DFT results

PBE gives ErMn₉Cd₂ (No. 127) a cell parameter a of 8.433 Å and a cell parameter along the c axis of 5.017 Å.

PBEsol predicts that aragonite-type lanthanum borate (pressure: 3 GPa) has a cell parameter a of 5.692 Å, a lattice parameter b of 5.060 Å, a cell parameter along the c axis of 8.185 Å, a density of 5.571 g/cc and a mean NN distance of 1.582 Å. When LaBO3 (Pnma) is measured, a = 5.874, b = 5.109, c = 8.258 Å (296 K, diffraction, on the paper's own axes). When LaBO3 (high-temperature monoclinic, P21/m) at ambient pressure is measured, the density is 5.06 g/cm³ (directly measured density).

PBE+D3(BJ) gives ReSSe (R3m) a cell parameter a of 3.133 Å, a cell parameter along the c axis of 18.92 Å, a density of 9.204 g/cc and a mean NN distance of 2.437 Å.

r2SCAN predicts that cesium silver antimony iodide double perovskite has a cell parameter a of 12.03 Å, a density of 4.794 g/cc and a mean NN distance of 3.249 Å.

PBEsol gives Cs₂LiVO₄ (No. 36) (under biaxial strain of -2% in the (001) plane) a cell parameter a of 5.879 Å, a lattice parameter b of 11.88 Å, a cell parameter along the c axis of 8.231 Å, a density of 4.479 g/cc, a mean NN distance of 2.062 Å and a shortest bond length from Li to its first coordination sphere of 1.888 Å. Experimentally, Cs2LiVO4 (Cmc21) has a = 6.105, b = 12.226, c = 8.155 Å (diffraction, on the paper's own axes).

PBE+U gives LiMn₂O₂F₃ (No. 63) a cell parameter a of 3.789 Å, a lattice parameter b of 9.810 Å and a cell parameter along the c axis of 10.58 Å.

PBEsol gives Si₃GeSn₂ (No. 44) (+1% axial strain in the [010] direction) a cell parameter a of 4.115 Å, a lattice parameter b of 4.175 Å, a cell parameter along the c axis of 17.49 Å, a density of 4.358 g/cc, a mean NN distance of 2.501 Å and a shortest bond length from Si to its first coordination sphere of 2.416 Å.

r2SCAN gives MgCd₂Zn₃O₆ (No. 8) (pressure: 10 GPa) a cell parameter a of 12.15 Å, a lattice parameter b of 3.261 Å, a cell parameter along the c axis of 7.724 Å, a density of 6.050 g/cc, a mean NN distance of 1.965 Å and a shortest bond length from O to its first coordination sphere of 1.919 Å.

r2SCAN+rVV10 gives Ga₃B₃N₅P (No. 156) a cell parameter a of 2.785 Å, a cell parameter along the c axis of 17.52 Å, a density of 4.837 g/cc and a mean NN distance of 1.709 Å.

PBE gives chalcopyrite CuInS2 (I-42d) a cell parameter a of 5.580 Å, a cell parameter along the c axis of 11.24 Å, a density of 4.603 g/cc, a mean NN distance of 2.380 Å and a minimum Cu–neighbor distance d_min of 2.335 Å. In the lab, it shows a = 5.528, c = 11.08 Å (chalcopyrite, 298 K) and a density of 4.75 g/cm³ (chalcopyrite).

PBE+U gives EuFe₆Co₆C₆ (No. 166) a cell parameter a of 9.306 Å and a cell parameter along the c axis of 7.366 Å.

r2SCAN gives NiAs-type nickel selenide a cell parameter a of 3.653 Å, a cell parameter along the c axis of 5.257 Å, a density of 7.525 g/cc and a mean NN distance of 2.485 Å. In the lab, it shows a = 3.65, c = 5.34 Å (sederholmite, nickeline type) and a density of 7.2 g/cm³ (hexagonal, 298 K).